{"formula": "HfSeSi", "sg": "P4/nmm", "xc": "revTPSS", "remark": "doubtful: it includes the strain energy of another functional's geometry", "formation energy per atom [eV per atom]": -1.11}
{"formula": "GaInPSb", "sg": "R3m", "case": "(11-20) surface, 4.2 Å film", "xc": "MACE-MPA-0 (machine-learned potential)", "surface energy per unit area [J m⁻²]": 0.41}
{"formula": "HfS4Sn", "sg": "C2/m", "case": "two-dimensional (2D) nanosheet, 1-layer slab", "xc": "PW91", "remark": "doubtful: it includes the strain energy of another functional's geometry", "formation energy per atom [eV per atom]": -0.93}
{"formula": "Ge2Mg3N8Si2Sn", "sg": "P1", "xc": "SevenNet-0 (machine-learned potential)", "VRH shear modulus G [GPa]": 64.93, "modulus of elasticity (Hill average) [GPa]": 167.1, "maximum zone-centre phonon frequency ω_max of the modelled cell [cm^-1]": 792.5, "Voigt-Reuss-Hill Poisson ratio ν_VRH": 0.286, "isotropic aggregate V_P [km/s]": 7.116, "isotropic aggregate V_S [km/s]": 3.892}
{"formula": "MoO4Ta", "sg": "Pm", "xc": "GGA-PBE", "remark": "doubtful: it includes the strain energy of another functional's geometry", "formation energy per atom [eV per atom]": -2.09}
{"formula": "TiSi2O6", "sg": "C222", "case": "Yb substituting for Ti, 1 in 4", "xc": "GGA-PBEsol", "lattice constant a [Å]": 5.122, "lattice constant b [Å]": 9.653, "cell length c [Å]": 5.885, "⟨d_NN⟩ (dopant site, 4-fold coordination) [Å]": 2.042, "change in average atomic volume [%]": 3.040}
{"formula": "MgZnO2", "sg": "R3m", "case": "(11-20) surface, 8.1 Å film", "xc": "PBE0@PBE", "electron affinity (EA) [eV]": 2.96}
{"formula": "AsBr2KSn2", "sg": "P-6m2", "xc": "PET-OMAD-S (machine-learned potential)", "lowest Γ-point phonon frequency excluding acoustic modes (imaginary reported as negative) [cm^-1]": 42.72}
{"formula": "AgI", "sg": "I-4m2", "case": "Se substituting for I, under +3% of biaxial strain in the (001) plane, 1 in 16", "xc": "revPBE", "remark": "doubtful", "total spin magnetic moment of the cell [μ_B]": 0.001, "largest local spin magnetic moment μ_spin [μ_B]": 0.000}
{"formula": "CaCdO8S2", "sg": "Amm2", "xc": "vdW-DF2", "remark": "doubtful: it includes the strain energy of another functional's geometry", "formation energy per atom [eV per atom]": -1.65}
{"formula": "Al6Cu2Ru", "sg": "P-3m1", "xc": "revTPSS", "density of states within about 0.4 eV of the Fermi energy [states/eV per atom]": 0.378}
{"formula": "ordered In0.5Ga0.5N", "sg": "Cm", "measured": "In0.5Ga0.5N (alloy, wurtzite, P63mc): band gap 1.75 eV (film, 295 K, optical absorption)", "xc": "GGA-PBEsol", "computed band gap [eV]": 0.59}
{"formula": "Pt2Se6Sn", "sg": "C2/m", "case": "two-dimensional (2D) nanosheet, 1-layer slab", "xc": "rev-vdW-DF2", "remark": "doubtful: it includes the strain energy of another functional's geometry", "formation energy per atom [eV per atom]": -0.26}
{"formula": "Hf4C3N", "sg": "R-3m", "case": "S substituting for C (site 2 of 2), 1 in 12", "xc": "GGA-PBE", "remark": "doubtful", "substitution energy E_sub [eV]": 0.18}
{"formula": "O2Ti-II", "case": "(100) surface, slab thickness = 6.8 Å", "measured": "O2Ti (rutile, P42/mnm): mean surface energy 2.2 J/m² (surface enthalpy)", "xc": "MACE-MPA-0+D3(BJ) (machine-learned potential)", "surface energy per unit area [J m⁻²]": 1.47}
{"formula": "fluorite-type SrCl2", "sg": "Fm-3m", "case": "Ca substituting for Sr, 1 in 16", "xc": "GGA-PBEsol", "substitution energy E_sub [eV]": 0.47}
{"formula": "rock-salt SeSn", "case": "(001) surface, slab thickness = 12.1 Å", "xc": "GGA-PBE", "mean nearest-neighbor separation [Å]": 2.767, "vertical distance between the film's topmost and bottommost nuclei [Å]": 9.031, "minimum nearest-neighbour distance [Å]": 2.761}
{"formula": "GeSi9Sn2", "sg": "P31m", "xc": "MACE-MPA-0 (machine-learned potential)", "volume [Å³ per atom]": 23.0}
{"formula": "PtPdGeSi", "sg": "Pmn21", "case": "(100) surface, 3.6 Å film", "xc": "MACE-MPA-0 (machine-learned potential)", "surface energy per unit area [J m⁻²]": 0.87}
{"formula": "ordered In0.8Ga0.2As0.4Sb0.6", "sg": "Cm", "case": "(010) surface, slab thickness = 6.7 Å", "xc": "HSE", "electron affinity (EA) [eV]": 4.26}
{"formula": "NiPt3Si4", "sg": "Pm", "xc": "PET-OMat-S (machine-learned potential)", "bulk modulus B_0 [GPa]": 170}
{"formula": "HfZrGe2O8", "sg": "I-4", "xc": "GGA-PBEsol", "remark": "doubtful", "m_h* (harmonic average over directions) [m0]": 1.387}
{"formula": "InGaSe2", "sg": "Cm", "case": "sheet, 1 layer", "xc": "optB86b-vdW", "IP [eV]": 5.96}
{"formula": "PbSiSn2", "sg": "P2_1/m", "case": "(010) surface, slab thickness = 8.9 Å", "xc": "r²SCAN+SOC", "workfunction [eV]": 4.55}
{"formula": "Ga2Al2Sb3As", "sg": "Fmm2", "xc": "PBEsol+D3(BJ)", "remark": "doubtful: it includes the strain energy of another functional's geometry", "formation energy referenced to the P-4m2 phases of GaAlAs2 and GaAlSb2 [meV per atom]": 11.94}
{"formula": "ordered Al0.125In0.125Ga0.75P0.5As0.5", "sg": "P1", "xc": "PBE+D3(BJ)", "formation energy per atom [eV per atom]": -0.34}
{"formula": "AgI2In", "sg": "I4/mcm", "xc": "GGA-PBEsol", "electron band mass [m0]": 0.37}
{"formula": "O2Si", "sg": "Cc", "case": "(010) surface, slab thickness = 8.7 Å", "xc": "GGA-PBEsol", "mean nearest-neighbor separation [Å]": 1.579, "vertical distance between the film's topmost and bottommost nuclei [Å]": 7.284, "minimum nearest-neighbour distance [Å]": 1.538}
{"formula": "NiPtSi2", "sg": "P4mm", "case": "(110) surface, slab thickness = 6.9 Å", "xc": "GGA-PBEsol", "surface energy per unit area [J m⁻²]": 0.99}
{"formula": "CoCu", "sg": "R-3m", "case": "(11-20) surface, slab thickness = 7.5 Å", "xc": "r²SCAN", "remark": "doubtful: it includes the strain energy of another functional's geometry", "surface energy per unit area [J m⁻²]": 2.17}
{"formula": "ordered Si0.5Ge2.5N4", "sg": "Cc", "xc": "GGA-PBEsol", "computed widest band gap in the vicinity of the Fermi level [eV]": 2.688, "computed energy gap between occupied and unoccupied states [eV]": 2.688}
{"formula": "Ni2Pd", "sg": "P-3m1", "case": "(10-10) surface, slab thickness = 4.6 Å", "xc": "r²SCAN", "workfunction [eV]": 4.71}